{"formula": "rhombohedral Ni3Au2Ga2", "sg": "R-3m, #166", "xc": "r2SCAN meta-GGA", "cell volume per atom [Å³/atom]": 13.9}
{"formula": "monoclinic Ti3Ni2Rh2", "sg": "C2/m, #12", "xc": "r2SCAN meta-GGA", "cell volume per atom [Å³/atom]": 13.7}
{"formula": "triclinic Mn3Cr3V2O16", "sg": "P1, #1", "xc": "r2SCAN+U", "cell volume per atom [Å³/atom]": 10.5}
{"formula": "trigonal CsNaPtBr6", "sg": "P312, #149", "xc": "r2SCAN+rVV10", "cell volume per atom [Å³/atom]": 37.3}
{"formula": "monoclinic NaYZnSe3", "sg": "P21/m, #11", "xc": "r2SCAN+rVV10", "cell volume per atom [Å³/atom]": 25.6}
{"formula": "monoclinic Ba8PdPt2Au", "sg": "P2/m, #10", "xc": "r2SCAN meta-GGA", "cell volume per atom [Å³/atom]": 45.3}
{"formula": "V2CS2", "sg": "R-3m", "xc": "r2SCAN+rVV10", "cell volume per atom [Å³/atom]": 13.7}
{"formula": "orthorhombic RaH2Br4", "sg": "Fdd2, #43", "xc": "r2SCAN+rVV10", "cell volume per atom [Å³/atom]": 27.4}
{"formula": "orthorhombic ScRu3Ga2", "sg": "Cmmm, #65", "xc": "r2SCAN meta-GGA", "cell volume per atom [Å³/atom]": 14.4}
{"formula": "monoclinic Na4AlV3O8", "sg": "C2/m, #12", "xc": "r2SCAN+U", "cell volume per atom [Å³/atom]": 10.2}
{"formula": "orthorhombic ScTa3C4", "sg": "Cmmm, #65", "xc": "r2SCAN meta-GGA", "cell volume per atom [Å³/atom]": 11.3}
{"formula": "monoclinic Mg4MnO5", "sg": "C2/m, #12", "xc": "r2SCAN+U", "cell volume per atom [Å³/atom]": 9.7}
{"formula": "rhombohedral Na3Bi3PaSe8", "sg": "R-3m, #166", "xc": "r2SCAN+rVV10", "cell volume per atom [Å³/atom]": 28.1}
{"formula": "tetragonal SrNi2As2", "sg": "P4/nmm, #129", "xc": "r2SCAN meta-GGA", "cell volume per atom [Å³/atom]": 17.2}
{"formula": "tetragonal Rb2BaP4O12", "sg": "I-4, #82", "xc": "r2SCAN meta-GGA", "cell volume per atom [Å³/atom]": 16.7}
{"formula": "tetragonal Y2TaRu5Si2", "sg": "P4/mbm, #127", "xc": "r2SCAN meta-GGA", "cell volume per atom [Å³/atom]": 16.1}
{"formula": "monoclinic K2Al2Sb3", "sg": "P21/c, #14", "xc": "r2SCAN+rVV10", "cell volume per atom [Å³/atom]": 31.5, "measured": "volume 31.62 Å³/atom (293 K, diffraction)"}
{"formula": "Sr2Pd3As5", "sg": "Ibam", "xc": "r2SCAN meta-GGA", "cell volume per atom [Å³/atom]": 20.6}
{"formula": "tetragonal Ti4Bi2N", "sg": "I4/mmm, #139", "xc": "r2SCAN meta-GGA", "cell volume per atom [Å³/atom]": 18.5}
{"formula": "Li2CrOsO6", "sg": "P21/c", "xc": "r2SCAN meta-GGA", "cell volume per atom [Å³/atom]": 9.3}
{"formula": "Ca2NpO5", "sg": "C2/c", "xc": "r2SCAN meta-GGA", "cell volume per atom [Å³/atom]": 15.0}
{"formula": "orthorhombic BaCaSi2", "sg": "Amm2, #38", "xc": "r2SCAN meta-GGA", "cell volume per atom [Å³/atom]": 28.3}
{"formula": "tetragonal CeHgSbO", "sg": "P4/nmm, #129", "xc": "r2SCAN meta-GGA", "cell volume per atom [Å³/atom]": 22.8}
{"formula": "orthorhombic La2Pd5Zn4", "sg": "Fmmm, #69", "xc": "r2SCAN meta-GGA", "cell volume per atom [Å³/atom]": 19.0}
{"formula": "Nb6SnBi", "sg": "Pm-3", "xc": "r2SCAN meta-GGA", "cell volume per atom [Å³/atom]": 18.9}
{"formula": "cubic Cs2NiCdH6", "sg": "Fm-3m, #225", "xc": "r2SCAN meta-GGA", "cell volume per atom [Å³/atom]": 17.4}
{"formula": "triclinic RhBi2", "xc": "r2SCAN+rVV10", "cell volume per atom [Å³/atom]": 25.4, "measured": "RhBi2 (P21/c): volume 24.14 Å³/atom (diffraction)"}
{"formula": "orthorhombic ErSI", "sg": "Pmmn, #59", "xc": "r2SCAN+rVV10", "cell volume per atom [Å³/atom]": 33.0}
{"formula": "KSb3O5", "sg": "P21/c", "xc": "r2SCAN meta-GGA", "cell volume per atom [Å³/atom]": 19.1, "measured": "volume 18.39 Å³/atom (diffraction)"}
{"formula": "tetragonal YSc4Rh5", "sg": "P4/mmm, #123", "xc": "r2SCAN meta-GGA", "cell volume per atom [Å³/atom]": 17.2}
{"formula": "orthorhombic Sr2ZnBiSb", "sg": "Cmc21, #36", "xc": "r2SCAN+rVV10", "cell volume per atom [Å³/atom]": 32.6}
{"formula": "LiCu2MnCl6", "sg": "C2/c", "xc": "r2SCAN+U", "cell volume per atom [Å³/atom]": 21.1}